Calculated properties

1. AlCu (P4/mmm, #123): DFT-PBEsol (remark: doubtful) mean carrier speed at the Fermi energy 8.785 10⁵ m/s
2. rhombohedral perovskite KNbO<sub>3</sub>, uniaxial ε_[0001] = +1%, ε<sub>⊥</sub> = 0: HSE06@PBE computed electronic band gap 4.1 eV
3. GaBAs<sub>2</sub> (P-4m2, #115): DFT-PBEsol mean atomic volume 18 A^3/atom
4. ordered Ba<sub>0.5</sub>Sr<sub>0.5</sub>MoO<sub>4</sub> (I-4, #82): DFT-PBEsol bulk modulus B 67 GPa
5. Cd<sub>2</sub>ZnSeTe<sub>2</sub> (I-4m2, #119): PET-OMat-S (machine-learned potential) lowest ω<sub>opt</sub>(Γ) (< 0 if imaginary) 39.34 1/cm, direction-averaged lattice contribution to the thermal conductivity at 300 K 5.425 W/m·K, in-plane (⊥ c) lattice thermal conductivity at 300 K 5.862 W/m·K, orientation-averaged phonon thermal conductivity at 300 K for isotopically pure material 5.541 W/m·K
6. ZrTa<sub>2</sub>C<sub>3</sub> (I4/mmm, #139): DFT-PBEsol mean atomic volume 11 A^3/atom
7. hexagonal HfB<sub>2</sub>: DFT-PBEsol near-Fermi-level density of states (DOS, window half-width ≈ 0.2 eV) 0.098 states/eV per atom, arithmetic mean of the Voigt and Reuss shear moduli 257.4 GPa, Hill-averaged Young's modulus 583.9 GPa, elastic tensor component C<sub>11</sub> 626.6 GPa, elastic tensor component C<sub>12</sub> 67.24 GPa, elastic tensor component C<sub>13</sub> 133.5 GPa [measured: shear modulus 223 GPa (ceramic), Young's modulus 500 GPa (298 K)]
8. TaNbN (P4/nmm): DFT (LDA) mean atomic volume 13 A^3/atom
9. θ-TaN (P-6m2, #187): DFT-r2SCAN near-Fermi-level density of states (DOS, window half-width ≈ 0.2 eV) 0.029 states/eV per atom
10. bcc Ta, +0.5% (001) biaxial strain: DFT-PBEsol ρ<sub>ab</sub> (phonon-limited, 300 K) 12.71 μΩ·cm, phonon contribution to the c-axis resistivity at 300 K 12.41 μΩ·cm, electron-phonon coupling strength λ 0.946, conduction-electron mean free path at 300 K 3.665 nm [measured: unstrained Ta (Im-3m): electron–phonon coupling constant 0.68 (tunnelling); unstrained Ta (bcc, Im-3m): resistivity 12.5 μΩ cm (293 K)]
11. Hf<sub>2</sub>Ge (I4/mcm, #140): SCAN (remark: doubtful: it includes the strain energy of another functional's geometry) formation enthalpy -0.7 eV/atom
12. fcc Au, at 6 GPa: DFT (LDA) mean atomic volume 16 A^3/atom [measured: Au (Fm-3m) at ambient pressure: volume 16.96 Å³/atom (diffraction)]